Calculated properties

β-MoSi2 | hybrid DFT (HSE06) | calculated smallest direct gap: 1.109 eV
Cu2ClI in Pmc21, no. 26 | MS2 | calculated smallest direct gap: 0.969 eV
w-BN | PBEsol0 | calculated smallest direct gap: 10.57 eV; vs lab value: BN (hexagonal (layered), P63/mmc): smallest direct gap 6.42 eV (film, 300 K, photocurrent excitation spectroscopy)
Ga2InP3 in R3, no. 146, under 1.5 GPa | DFT (PBE) | calculated smallest direct gap: 0.900 eV